Computed values

[r2SCAN+D3(BJ)] Ge2S3H2 (R-3, rhombohedral), (0001) biaxial strain, ε = +1.5%: electron effective mass m* = 0.78 m0
[PET-OMat-S (machine-learned potential)] Lu2GaSi2 (Immm, orthorhombic): formation energy per atom = -0.65 eV/atom
[PET-OMat-S (machine-learned potential)] TaTi3Si2 (Fmm2): bulk modulus = 157 GPa
[MACE-MPA-0 (machine-learned potential)] Ni8N (Fm-3m, cubic): longitudinal wave velocity of the polycrystalline aggregate = 6.232 km s⁻¹, aggregate shear-wave velocity VS = 3.131 km s⁻¹, elastic Debye temperature θD = 479.5 K
[rev-vdW-DF2] HfClI3 (P6_3mc, hexagonal), using the TiClI3 cell parameters: calculated energy band gap = 2.66 eV
[DFT-r2SCAN] Sr2ZrTaO6 (Fm-3m, cubic), using the Ba2ZrTaO6 cell parameters: ν (Hill average) = 0.278, longitudinal wave velocity of the polycrystalline aggregate = 6.323 km s⁻¹, aggregate shear-wave velocity VS = 3.504 km s⁻¹, elastic Debye temperature θD = 478.9 K
[LAK] ordered Sc0.75In0.25N (Pm-3m, cubic), (001) biaxial strain, ε = +1%: V/N = 12.2 Å3/atom
[DFT (LDA)] Ta4TiNbFe2 (P4/mmm) (remark: doubtful): E_MCA (positive: easy axis, negative: easy plane) = -0.018 meV per atom, MAE per unit volume (positive for easy-axis anisotropy) = -0.183 MJ/m³
[DFT-PBEsol] K3AlP2 (C2/c, monoclinic) (remark: doubtful): static εr = 9.1
[BEEF-vdW] ordered Mo2Si0.5Ge0.5 (Pmc2_1, orthorhombic): V/N = 15.2 Å3/atom
[DFT-r2SCAN] nickel(II) pyrovanadate (C2/c, monoclinic) (remark: not the ground state): V/N = 13.0 Å3/atom [observed: Ni2V2O7 (P21/c): volume = 11.33 Å³/atom (diffraction)]
[SevenNet-l3i5+D3(BJ) (machine-learned potential)] Ga3AlN3P (R3m, rhombohedral), (0001) biaxial strain, ε = -1.5%: E_strained − E_unstrained = 4.791 meV per atom, average of the two in-plane principal stresses (tension taken as positive) = -4.069 GPa
[SevenNet-0 (machine-learned potential)] Co2AgS4 (Fd-3m, cubic): formation energy per atom = -0.35 eV/atom
[LAK] cubic strontium titanium trioxide, +4.5% shear deformation between [001] and [110]: electron effective mass m* = 0.64 m0 [observed: SrTiO3 (Pm-3m): electron mass = 1.5 mₑ (a cyclotron mass, at a low temperature, by quantum oscillations, on electron-doped single crystals)]
[r2SCAN+SOC] Pt2Ni3Pb4 (P3m1), -1.5% biaxial strain in the (0001) plane: V/N = 18.5 Å3/atom
[PET-OMAD-S (machine-learned potential)] PbSi4C3Ge2 (Imm2, orthorhombic) (remark: doubtful: it includes the strain energy of another functional's geometry): formation energy per atom = 0.26 eV/atom
[HSE12] Y2AuZn3 (P4mm): lowest optical-branch frequency at the BZ center (negative for an imaginary mode) = 64.10 1/cm
[PET-OMat-S (machine-learned potential)] Ti8Co3Ag (P4/mmm, tetragonal): Hill-averaged shear modulus GH = 59.21 GPa, polycrystalline Young's modulus (Hill) = 154.2 GPa, C11 = 219.7 GPa, C12 = 84.48 GPa, C13 = 94.84 GPa, C33 = 184.3 GPa
[PBEsol+DMFT] CoAu2PdIn (P3m1, trigonal): calculated energy band gap = 0.00 eV
[MACE-MPA-0 (machine-learned potential)] IrMn7 (Fm-3m, cubic), -0.5% [001] uniaxial strain: E_strained − E_unstrained = 0.111 meV per atom, stress along the uniaxial loading direction (positive for tension) = -0.593 GPa
[DFT-PBEsol] Y2Zn2Cd (P4/mbm, tetragonal): lowest optical-branch frequency at the BZ center (negative for an imaginary mode) = 72.24 1/cm
[SCAN] KLaSn2O6 (P4/mmm, tetragonal) (remark: doubtful): mh* (harmonic average over directions) = 1.994 m0
[PET-MAD-S 1.6 (machine-learned potential)] K2MgGeS4 (I-42m, tetragonal): lowest optical-branch frequency at the BZ center (negative for an imaginary mode) = 84.25 1/cm
[MACE-MPA-0 (machine-learned potential)] Zn6SSe4Te (P3m1, trigonal): C44 = 20.35 GPa, ν (Hill average) = 0.311, longitudinal wave velocity of the polycrystalline aggregate = 4.191 km s⁻¹, aggregate shear-wave velocity VS = 2.197 km s⁻¹, elastic Debye temperature θD = 253.2 K